crystal, space group, system, theory, remark, result, experimental value
MnFeGe4, No. 97, -1% biaxial strain in the (100) plane, PBE, -, density of states within about 0.2 eV of the Fermi level 0.499 states/eV per atom; spin polarisation near the Fermi level -26.38 %; largest spin moment on one atom 1.584 μB, -
mitrofanovite Pt3Te4, No. 166, +0.8% biaxial strain in the (0001) plane, LDA, -, "density of states within about 0.2 eV of the Fermi level 0.336 states/eV per atom; energy relative to the unstrained cell 1.432 meV/atom; mean in-plane stress, positive in tension 1.286 GPa", -
MoMn5Ir2, No. 38, +0.8% biaxial strain in the (010) plane, PBEsol, -, "density of states within about 0.2 eV of the Fermi level 1.129 states/eV per atom; energy relative to the unstrained cell 2.712 meV/atom; mean in-plane stress, positive in tension 4.747 GPa", -
LiScAuSn, No. 216, -, WC, -, density of states within about 0.2 eV of the Fermi level 0.557 states/eV per atom; mean Fermi velocity 4.063 10⁵ m/s, -
FePt, No. 221, -, LAK, not the ground state, density of states within about 0.2 eV of the Fermi level 1.131 states/eV per atom; mean Fermi velocity 3.887 10⁵ m/s; spin polarisation near the Fermi level -74.27 %; largest spin moment on one atom 3.338 μB, FePt (P4/mmm): ordered moment = 2.8 μB (for Fe)
TaNbCN, No. 156, "+2.4% uniaxial strain along [0001], other dimensions held", r²SCAN, -, "density of states within about 0.2 eV of the Fermi level 0.527 states/eV per atom; mean Fermi velocity 3.709 10⁵ m/s; energy relative to the unstrained cell 15.62 meV/atom; uniaxial stress, positive in tension 18.28 GPa", -
PtSeTe, P3m1, -, r2SCAN+rVV10, -, density of states within about 0.2 eV of the Fermi level 0.297 states/eV per atom; mean Fermi velocity 5.259 10⁵ m/s, -
rock-salt ZrN, No. 225, -0.8% uniaxial strain along [001], rSCAN, -, "density of states within about 0.2 eV of the Fermi level 0.317 states/eV per atom; mean Fermi velocity 10.59 10⁵ m/s; energy relative to the unstrained cell 1.349 meV/atom; uniaxial stress, positive in tension -4.343 GPa", -
ordered Ba0.5Sr0.5GeO3, No. 123, -, PBE, -, density of states within about 0.2 eV of the Fermi level 0.021 states/eV per atom; shear modulus (Hill average) 106.2 GPa; Young's modulus (Hill average) 252.6 GPa; elastic constant C11 235.7 GPa; elastic constant C12 87.49 GPa; elastic constant C13 83.67 GPa, -
BiSbO2Te2, No. 65, at 4.5 GPa, r²SCAN, -, density of states within about 0.2 eV of the Fermi level 0.304 states/eV per atom, -
rock-salt HfN, -, -, revTPSS, -, density of states within about 0.2 eV of the Fermi level 0.303 states/eV per atom; mean Fermi velocity 10.91 10⁵ m/s, -
ordered In0.75Ga0.25Se, No. 65, +3% uniaxial strain along [001], WC, -, density of states within about 0.2 eV of the Fermi level 0.385 states/eV per atom, -
Sc4Te, No. 114, -, PBE, -, density of states within about 0.2 eV of the Fermi level 0.988 states/eV per atom, -
CoCuAl2, No. 225, on the lattice of RhCuAl2, SCAN, -, density of states within about 0.2 eV of the Fermi level 0.498 states/eV per atom; mean Fermi velocity 3.941 10⁵ m/s; spin polarisation near the Fermi level -63.17 %; largest spin moment on one atom 1.276 μB, -
ordered TiGa0.75Al0.25, No. 47, -, rSCAN, -, density of states within about 0.2 eV of the Fermi level 0.672 states/eV per atom, -
Mo, Im-3m, at 3 GPa, PW91+SOC, -, density of states within about 0.2 eV of the Fermi level 0.621 states/eV per atom; mean Fermi velocity 7.945 10⁵ m/s, -
ErScC4, No. 47, -, PBEsol, -, density of states within about 0.2 eV of the Fermi level 0.950 states/eV per atom; spin polarisation near the Fermi level -77.87 %; largest spin moment on one atom 2.383 μB, -
Ge3Si2C, Imm2, -, GFN1-xTB (tight binding), -, density of states within about 0.2 eV of the Fermi level 0.032 states/eV per atom, -
Ca2CuO2Br2, -, "two-dimensional (2D) nanosheet, +1.6% biaxial strain in its plane", PBE, -, density of states within about 0.2 eV of the Fermi level 0.132 states/eV per atom, -
Pb2SnNbO6, No. 123, at 12 GPa, revPBE, -, density of states within about 0.2 eV of the Fermi level 0.502 states/eV per atom, -
Ga2AlNAs2, P3m1, -, PBE+SOC, -, density of states within about 0.2 eV of the Fermi level 0.093 states/eV per atom, -
Ti2HgC2, No. 99, -0.75% uniaxial strain along [110], PBE, -, "density of states within about 0.2 eV of the Fermi level 0.281 states/eV per atom; energy relative to the unstrained cell 0.662 meV/atom; uniaxial stress, positive in tension -1.675 GPa", -
Mn2NiAu, No. 123, -, LDA, -, density of states within about 0.2 eV of the Fermi level 0.832 states/eV per atom; mean Fermi velocity 3.336 10⁵ m/s; spin polarisation near the Fermi level -59.26 %; largest spin moment on one atom 3.341 μB, -
SbVO4, No. 119, -, PBEsol, not the ground state, density of states within about 0.2 eV of the Fermi level 0.347 states/eV per atom; spin polarisation near the Fermi level 67.27 %, -